At the r²SCAN level, Tl3AgH4 (Imm2, no. 44) (on the lattice of Cs3AgH4) shows an electron effective mass of 0.55 m_0. At the r2SCAN+D3(BJ) level, C4H12Si (Pnma, no. 62) shows an a-axis length of 12.74 Å, a unit-cell edge length b of 7.962 Å, a c-axis length of 6.158 Å, a density ρ of 0.938 g/cm^3 and an average nearest-neighbor distance ⟨dNN⟩ of 1.137 Å. When it is measured, a = 13.131, b = 8.198, c = 6.329 Å (single crystal, 100 K, single-crystal X-ray diffraction, on the paper's own axes). According to PBEsol, Sr2LiAl7 (P-4m2, no. 115) has a K0 of 52 GPa. According to PET-OMat-S (machine-learned potential), Mo2IrAg2Pt3 (Pmm2, no. 25) (on the lattice of Mo2IrCo2Pt3) has a G_VRH of 100.3 GPa, an aggregate Young's modulus Y (VRH) of 274.6 GPa, a Hill-averaged Poisson ratio of 0.368, a speed of sound (longitudinal, polycrystalline) of 5.297 km s⁻¹, a polycrystalline transverse sound velocity of 2.417 km s⁻¹ and a ΘD (elastic) of 334.0 K. At the HSE06 level, In4NP2Sb (Pm, no. 6) shows a theoretical E_gap of 0.00 eV. According to HSE06, SrMg2P2 (I4/mmm, no. 139) has a ΔEf of -0.94 eV per atom. According to RPA@r2SCAN, V3Nb2 (R-3m, no. 166) has a ΔEf of 0.04 eV per atom. According to r²SCAN, Ba3SrPo4 (Pm-3m) has a Hill-averaged Poisson ratio of 0.252, a speed of sound (longitudinal, polycrystalline) of 2.878 km s⁻¹, a polycrystalline transverse sound velocity of 1.657 km s⁻¹ and a ΘD (elastic) of 153.8 K. According to MS1, ThSnS3 (P21/m, no. 11) has a direction-averaged hole mass mh (harmonic mean) of 0.719 m_0. At the SCAN level, WAlO4 (Cmmm, no. 65) (+1.5% biaxial strain in the (001) plane) shows an electronic density of states near the Fermi level (within about 0.2 eV) of 0.155 states/eV per atom. According to WC, full-Heusler ZrRu2Sn has a theoretical E_gap of 0.00 eV. According to WC, fluorite-type nickel disilicide (-0.75% biaxial strain in the (001) plane) has a cell volume per atom of 13.1 Å3/atom. Experiment gives unstrained NiSi2 (Fm-3m) a volume of 13.17 Å³/atom (diffraction). According to LDA, ordered CdSe0.5Te0.5 (P-4m2, no. 115) has a polycrystalline transverse sound velocity of 1.625 km s⁻¹ and a ΘD (elastic) of 174.4 K. According to LDA, Nb5Ag (Cmmm, no. 65) has a theoretical E_gap of 0.00 eV. At the r²SCAN level, Hf3FeRh2 (P4/mmm, no. 123) (-1.2% biaxial strain in the (001) plane) shows an a-axis length of 3.178 Å, a c-axis length of 9.774 Å, a density ρ of 13.41 g/cm^3, an average nearest-neighbor distance ⟨dNN⟩ of 2.746 Å, a minimum distance from Rh to its nearest neighbors of 2.768 Å and a distance from rhodium to the furthest atom in its first coordination sphere of 3.272 Å. At the HSE06 level, Ba2TiSnO6 (P4/mmm, no. 123) (+1.5% uniaxial strain along [001]) shows a theoretical Eg (direct) of 3.475 eV. According to PBEsol, Sc2Te3 (Fddd) (+3.6% shear strain between [100] and [001]) has an energy relative to the unstrained structure of 3.473 meV per atom and a shear stress component of 1.083 GPa. At the r²SCAN level, TiNb2TaC4 (P2/m, no. 10) (+3.6% shear strain between [100] and [010]) shows an electronic density of states near the Fermi level (within about 0.2 eV) of 0.326 states/eV per atom, an energy relative to the unstrained structure of 9.405 meV per atom and a shear stress component of 7.756 GPa. According to HSE06, CuFeBr2I2 (C2, no. 5) has a largest atomic spin magnetic moment of 3.931 Bohr magnetons. At the PBEsol level, LiMnBi (P4/nmm) (on the lattice of LiMnSb) shows a magnetic moment per atom of 1.30 μB/atom. According to r²SCAN, Ca5PdAg4 (P4/mmm, no. 123) (+0.5% uniaxial strain along [100]) has an electronic density of states near the Fermi level (within about 0.2 eV) of 0.572 states/eV per atom, an energy relative to the unstrained structure of 0.125 meV per atom and a uniaxial stress (tension positive) of 0.200 GPa. At the MACE-MPA-0 (machine-learned potential) level, TiNi2Si6 (P-3m1) shows a cell volume per atom of 14.5 Å3/atom. According to HSE06, Sr5CaO6 (C2/m) (-2% biaxial strain in the (010) plane) has an a-axis length of 6.132 Å, a unit-cell edge length b of 10.98 Å, a c-axis length of 6.128 Å, a density ρ of 4.902 g/cm^3, an average nearest-neighbor distance ⟨dNN⟩ of 2.481 Å and a minimum distance from O to its nearest neighbors of 2.430 Å. According to HSEsol, As2S2Se (R-3m, no. 166) has a theoretical Eg (direct) of 1.268 eV and a direction-averaged hole mass mh (harmonic mean) of 0.436 m_0. At the PBEsol level, bismuth oxytelluride (I4/mmm, no. 139) shows a ΔEf of -0.95 eV per atom. At the r²SCAN level, Rh3PtCu4 (P2/m, no. 10) (at 8 GPa) shows an electronic density of states near the Fermi level (within about 0.2 eV) of 0.789 states/eV per atom. At the PBEsol level, ZrTaAg8 (C2/m, no. 12) shows an electronic density of states near the Fermi level (within about 0.2 eV) of 0.439 states/eV per atom, a G_VRH of 41.17 GPa, an aggregate Young's modulus Y (VRH) of 111.9 GPa, a Hill-averaged Poisson ratio of 0.359, a speed of sound (longitudinal, polycrystalline) of 4.121 km s⁻¹ and a polycrystalline transverse sound velocity of 1.932 km s⁻¹. According to LDA (VWN), TaV2Ge2 (P4/mbm) has a theoretical E_gap of 0.00 eV. According to HSEsol, C3H6N8 (P-1, no. 2) (at 1.5 GPa) (remark: doubtful) has an electron effective mass of 3.84 m_0. According to WC, moly disulfide (Pa-3, no. 205) (at 2 GPa) has an electronic density of states near the Fermi level (within about 0.4 eV) of 0.632 states/eV per atom and a largest atomic spin magnetic moment of 1.241 Bohr magnetons. According to B3LYP, As7PS12 (Pm) has a theoretical Eg (direct) of 2.418 eV. According to HSE06, Zn7Cu (Fmmm, no. 69) (-1.5% biaxial strain in the (010) plane) has a mean in-plane stress (negative in compression) of -1.884 GPa.